Calculated properties

Crystal  Space group  expt.  Theory  Remark  Result
carbon  Fd-3m  highest zone-centre phonon = 1332 cm⁻¹ (diamond, single crystal, T2g, Raman)  OFR2  without LO-TO splitting  top zone-centre optical mode 1298 1/cm
PrPt<sub>2</sub>  Fd-3m  a = 7.711 Å (MgCu2 type)  LDA  -  unit-cell parameter a 7.673 Å
AgCd2GaS4  Pmn21  volume = 23.30 Å³/atom (293 K, diffraction)  r2SCAN+D3  -  mean atomic volume 23.1 Å^3/atom
FeB-type manganese monoboride  -  formation enthalpy = -75.3 kJ/mol (orthorhombic, 298.15 K)  HSEsol  -  formation energy per atom -0.20 eV per atom